β-Ga2Se3 (space group Cc) by r2SCAN → formation energy -0.70 eV per atom; vs observed: Ga2Se3 (phase not stated): formation enthalpy = -406 kJ/mol, or -0.841 eV/atom (298 K, emf cell)
NaAg3ZrS4 (space group P-43m) by LDA → formation energy -0.82 eV per atom
niobium copper germanide (Nb2CuGe) (space group P4/mmm, no. 123) by RPA@r²SCAN → formation energy -0.19 eV per atom
Ti2TaNbGe2 (space group P-4m2) by revTPSS → formation energy -0.55 eV per atom
AlInO2Cl2 (space group Pmm2, no. 25) by RPA@r²SCAN → formation energy -2.09 eV per atom
platinum gold arsenide (Pt6AuAs) (space group Fm-3m, no. 225) by HSE06 → formation energy -0.03 eV per atom
VPd2Al (space group Fm-3m) by r2SCAN (remark: not the ground state) → formation energy -0.52 eV per atom
barium bismuth sulfide (BaBi2S4) (space group Cmcm, no. 63) by LDA (remark: doubtful: it includes the strain energy of another functional's geometry) → formation energy -1.00 eV per atom
TiRhCu4 intermetallic (space group F-43m, no. 216) by HSE06 → formation energy -0.15 eV per atom
Mo3C2 (space group R-3c) by MACE-MPA-0 (machine-learned potential) → formation energy -0.14 eV per atom; vs observed: Mo3C2 (phase not stated): formation enthalpy = -64 kJ/mol, or -0.133 eV/atom
yttrium ruthenium phosphide (YRu2P2) (space group I4/mmm, no. 139) by HSE06 → formation energy -1.27 eV per atom
MgHfCu2 intermetallic (space group P4/mmm, no. 123) by HSE06 (remark: doubtful: it includes the strain energy of another functional's geometry) → formation energy -0.06 eV per atom
TiSi2O6 (space group P-31m, no. 162) by r2SCAN → formation energy -2.99 eV per atom
AlNbPt2 intermetallic (space group P4/mmm, no. 123) by r²SCAN-L → formation energy -0.79 eV per atom
W2MoC2Si (space group Amm2) by MACE-MPA-0 (machine-learned potential) → formation energy 0.03 eV per atom
K2Li2SSe (space group P4mm, no. 99) by PET-OMat-S (machine-learned potential) → formation energy -1.23 eV per atom
Al5AsSb4 (space group R3m, no. 160) by MACE-MPA-0 (machine-learned potential) → formation energy -0.21 eV per atom
cadmium beryllium telluride (CdBe3Te4) (space group Pmm2, no. 25) by r2SCAN → formation energy -0.45 eV per atom
ZrNi5 intermetallic (space group Cmmm, no. 65) by AM05 (remark: doubtful: it includes the strain energy of another functional's geometry) → formation energy -0.27 eV per atom; vs observed: ZrNi5 (F-43m): formation enthalpy = -209.9 kJ/mol, or -0.3625 eV/atom (powder, calorimetry)
Ca4Cu intermetallic (space group Pm-3m, no. 221) by MS2 → formation energy 0.05 eV per atom
lanthanum nickel gallium arsenide (La2Ni2GaAs) (space group P-6m2, no. 187) by HSE06 → formation energy -0.87 eV per atom
Ti4WC4 (space group I4/m) by r2SCAN → formation energy -0.86 eV per atom
Zn3PtGa4 intermetallic (space group P4/mmm, no. 123) by HSE06 → formation energy -0.10 eV per atom
YScCS (space group R3m, no. 160) by PBEsol → formation energy -1.37 eV per atom
GaAlAsSb (space group Pmm2, no. 25) by PBEsol → formation energy -0.21 eV per atom
mercury thallium lead bromide (HgTl2PbBr4) (space group C2/m, no. 12) by r2SCAN → formation energy -0.97 eV per atom
silver calcium phosphide (Ag4CaP2) (space group R-3m, no. 166) by r2SCAN → formation energy -0.31 eV per atom
CoV (space group Pm-3m) by RPA@PBEsol (remark: doubtful: it includes the strain energy of another functional's geometry) → formation energy -0.10 eV per atom
quaternary Heusler CrFeCoGe (space group F-43m, no. 216) by PBEsol → formation energy -0.11 eV per atom
Y2PdZnAl4 intermetallic (space group Amm2, no. 38) by OFR2 (remark: doubtful: it includes the strain energy of another functional's geometry) → formation energy -0.63 eV per atom
TiSi3C4 (space group Pmm2, no. 25) by r2SCAN → formation energy -0.26 eV per atom
zinc indium zirconium nitride (ZnIn2ZrN4) (space group I-4, no. 82) by SevenNet-0+D3(BJ) (machine-learned potential) → formation energy -0.45 eV per atom